Computed values

Crystal  Space group  System  Theory  Remark  Result  lab value
orthorhombic Ti5B6  No. 65  -  DFT-r2SCAN  -  mean atomic volume 10.0 Å3/atom  -
BaNi4O7  P63/m  -  TM  doubtful: it includes the strain energy of another functional's geometry  E_f -1.23 eV atom⁻¹  -
hexagonal Zr2CrN  No. 194  -  DFT-PBEsol  not the ground state  magnetic moment 0.49 Bohr magnetons per atom  -
SrCdYTaO6  F-43m  -  DFT-r2SCAN  -  E_f -2.69 eV atom⁻¹  -
orthorhombic HgAs2  No. 33  -  DFT-r2SCAN  doubtful: two programs disagree under PBEsol  hole conductivity effective mass (directional harmonic mean) 0.409 m₀  -
rhombohedral TaTiCo3Cu  No. 160  under uniaxial strain of +2.4% in the [0001] direction  r²SCAN+SOC  -  theoretical band-gap energy 0.00 eV  -
cubic Y6In2O  No. 225  -  DFT-HSE06  -  average DOS within approximately ±0.2 eV of the Fermi level 0.720 states/eV per atom  -
triclinic C17H22O5S  No. 1  external pressure of 1.5 GPa  rVV10  -  theoretical smallest valence-to-conduction band gap at the same k-point 3.037 eV  -
orthorhombic MgZn5O6  No. 21  -0.8% (010) biaxial strain  rigid-ion Morse (force field)  -  strain energy per atom 0.359 meV/atom; ⟨σ_∥⟩ (tension positive) -0.640 GPa  -
Ba3ZnSe4  R-3c  +0.8% uniaxial strain along [0001]  GW (G₀W₀@HSE06)  -  theoretical smallest valence-to-conduction band gap at the same k-point 3.161 eV; median of the optical transition energies 6.949 eV  -
FePdS2  P-6m2  -3% uniaxial strain along [0001], other dimensions held  DFT-r2SCAN  -  average DOS within approximately ±0.2 eV of the Fermi level 0.510 states/eV per atom; average Fermi velocity 4.001 10⁵ m/s; spin polarization near the Fermi level 24.56 %; maximum local spin moment 2.470 μ_B  -
orthorhombic Ta3Cu5  No. 65  -  PET-OMat-S (machine-learned potential)  doubtful: it relaxed to a cell whose proportions differ from the given one's by over 8%  mean atomic volume 14.4 Å3/atom  -
tetragonal WFe2Ni  No. 123  +1.6% (001) biaxial strain  PET-OMat-S (machine-learned potential)  -  strain energy per atom 4.338 meV/atom; ⟨σ_∥⟩ (tension positive) 3.366 GPa  -
monoclinic C6H14O5  No. 5  external pressure of 3 GPa  rVV10  -  mean atomic volume 6.9 Å3/atom  C6H14O5 (C2) at ambient pressure: volume 7.92 Å³/atom (296 K, diffraction)
rhombohedral RbGeCl3  No. 148  -  M05  -  theoretical smallest valence-to-conduction band gap at the same k-point 5.746 eV  RbGeCl3 (P21/m): optical gap 3.9 eV (powder, UV-visible absorption edge)
cubic HfC12  No. 225  in the unit cell of HfB12  DFT-r2SCAN  -  reflectivity R(λ = 589 nm) 66.50 %; real part of the complex refractive index at 589 nm 2.889; imaginary refractive index (589 nm) 4.402; real part of the complex refractive index at 193 nm 1.594; imaginary refractive index (193 nm) 2.044  -
Rb2BaZn2S4  C2/m  -  SevenNet-0 (machine-learned potential)  -  isotropic shear modulus μ (Hill approximation) 11.31 GPa; Young's modulus (Voigt–Reuss–Hill average) 29.47 GPa; VRH Poisson's ratio 0.303; speed of sound (longitudinal, polycrystalline) 3.347 km/s; shear sound speed (polycrystalline) 1.780 km/s; Θ_D (elastic) 192.0 K  -
cubic W3Ir  No. 223  -  MACE-MPA-0 (machine-learned potential)  -  isotropic shear modulus μ (Hill approximation) 115.8 GPa; Young's modulus (Voigt–Reuss–Hill average) 316.9 GPa; C11 610.0 GPa; C12 297.4 GPa; C44 94.56 GPa; VRH Poisson's ratio 0.368  -
CsCl-type NpAs  No. 221  -  mBEEF  -  magnetic moment 2.00 Bohr magnetons per atom  -
IrSn2  Fm-3m  -  DFT-HSE06  -  average DOS within approximately ±0.2 eV of the Fermi level 0.363 states/eV per atom; average Fermi velocity 8.896 10⁵ m/s  -
corundum-type Ti2O3  -  under uniaxial strain of +3% in the [1-100] direction  DFT-PBEsol  -  mean atomic volume 10.3 Å3/atom  unstrained Ti2O3 (R-3c): volume 10.44 Å³/atom (diffraction)
hexagonal Sc5Sn3  No. 193  -  TPSS  -  theoretical band-gap energy 0.00 eV  -
cubic Fe3In  No. 225  -  PBEsol+SOC  -  theoretical band-gap energy 0.00 eV  -
In3GaAl6As6Sb4  C2  +2% uniaxial strain along [100]  DFT-HSE06  -  theoretical smallest valence-to-conduction band gap at the same k-point 1.313 eV; strain energy per atom 2.252 meV/atom; uniaxial stress (+ tensile, − compressive) 1.326 GPa  -
AlBN2  P3m1  -0.75% biaxial strain in the (0001) plane  PBE0  -  theoretical band-gap energy 6.12 eV  -
AgTaO3  C2/m  at 1.5 GPa  DFT-HSE06  -  theoretical smallest valence-to-conduction band gap at the same k-point 3.607 eV  -
YCo2NiGa4  R-3m  -1% uniaxial strain along [0001]  DFT-r2SCAN  -  lattice parameter a 4.025 Å; c-axis lattice parameter 25.25 Å; density 7.654 g/cc; average nearest-neighbor distance ⟨d_NN⟩ 2.484 Å; shortest bond length from Y to its first coordination sphere 2.930 Å; distance from Y to its farthest first-shell neighbor 2.930 Å  -
monoclinic ReMoPSb3  No. 8  -  HISS  -  average DOS within approximately ±0.2 eV of the Fermi level 0.354 states/eV per atom  -
pyrochlore In2Si2O7  -  [001]–[110] shear strain: +5.4%  DFT-r2SCAN  -  strain energy per atom 7.782 meV/atom; tangential stress 4.854 GPa  -
antifluorite K2ReCl6  No. 225  under uniaxial strain of +1.5% in the [001] direction  evGW@r²SCAN  not the ground state  theoretical band-gap energy 4.75 eV  -
tetragonal Ca5Bi2O2  No. 123  +3.6% (001) biaxial strain, out-of-plane dimension fixed  PBEsol+D3  -  theoretical band-gap energy 0.90 eV  -
orthorhombic Al8N2P4SbAs  No. 42  +4.5% strain along [001], no Poisson relaxation  DFT-HSE06  -  theoretical band-gap energy 0.43 eV  -